DFT results

Compound	Space group	System	lab value	Method	Remark	Result
Pb2ZrHfO6	P4mm	-	-	GGA-PBEsol	-	density 9.115 g/cm3; average nearest-neighbor distance 2.134 Å; unit-cell edge length a 4.107 Å; c 8.425 Å; mean distance between the Hf site and its first-shell neighbors 1.969 Å
Pb4Bi2O9	P-3m1	-	-	GGA-PBE	-	density 9.110 g/cm3; average nearest-neighbor distance 2.272 Å; unit-cell edge length a 6.165 Å; c 7.702 Å; average nearest-neighbor distance at the 3-coordinate Bi site 2.111 Å
rock-salt YAs	-	-	density = 5.59 g/cm³ (298 K), a = 5.796 Å (NaCl structure)	GGA-PBEsol	-	density 5.723 g/cm3; average nearest-neighbor distance 2.875 Å; unit-cell edge length a 5.750 Å; average nearest-neighbor distance at the 6-coordinate As site 2.875 Å
HfNb2N3	I4/mmm	-	-	GGA-PBE	-	density 10.06 g/cm3; average nearest-neighbor distance 2.188 Å; unit-cell edge length a 3.149 Å; c 13.53 Å; average nearest-neighbor distance at the 6-coordinate Hf site 2.210 Å
ordered PbS0.5Se0.5	P4/nmm	-	-	rev-vdW-DF2	-	density 7.809 g/cm3; average nearest-neighbor distance 2.989 Å; unit-cell edge length a 4.287 Å; c 12.16 Å; average nearest-neighbor distance at the 3-coordinate Pb site 3.014 Å
FeSe	Fm-3m	-	FeSe (P4/nmm): density = 6.7 g/cm³ (300 K)	GGA-PBE	not the ground state	density 6.534 g/cm3; average nearest-neighbor distance 2.578 Å; unit-cell edge length a 5.156 Å; min. NN distance for Fe 2.578 Å
TiNbAl4	Amm2	-	-	GGA-PBE	-	density 4.201 g/cm3; average nearest-neighbor distance 2.730 Å; unit-cell edge length a 3.792 Å; unit-cell parameter b 3.924 Å; c 13.21 Å; mean distance between the Al site and its first-shell neighbors 2.795 Å
WMoRuB2	Cmmm	-	-	GGA-PBEsol	-	density 12.24 g/cm3; average nearest-neighbor distance 2.160 Å; unit-cell edge length a 8.350 Å; unit-cell parameter b 8.362 Å; c 3.128 Å; average nearest-neighbor distance at the 4-coordinate Ru site 2.382 Å
3R-TaSe2	-	initial space group R3m, form 1	density = 8.6 g/cm³ (3R), a = 3.431, c = 19.121 Å (3-layer polytype, 3 K, neutron powder diffraction)	PBE+D3(BJ)	-	density 8.839 g/cm3; average nearest-neighbor distance 2.595 Å; unit-cell edge length a 3.425 Å; c 18.80 Å; min. NN distance for Ta 2.594 Å
BiSb5Se6	P3m1	-	-	PBE+D3(BJ)	-	density 6.566 g/cm3; average nearest-neighbor distance 2.864 Å; unit-cell edge length a 4.110 Å; c 22.33 Å; mean distance between the Se site and its first-shell neighbors 3.002 Å
CsAu3S2	P-3m1	-	a = 6.192 Å (single crystal, single-crystal diffraction)	r2SCAN meta-GGA	-	density 7.265 g/cm3; average nearest-neighbor distance 2.576 Å; unit-cell edge length a 6.315 Å; c 5.214 Å; average nearest-neighbor distance at the 2-coordinate Au site 2.325 Å
Zr6CoZn	Pm-3	-	-	GGA-PBEsol	-	density 7.266 g/cm3; average nearest-neighbor distance 2.714 Å; unit-cell edge length a 5.354 Å; average nearest-neighbor distance at the 12-coordinate Co site 2.981 Å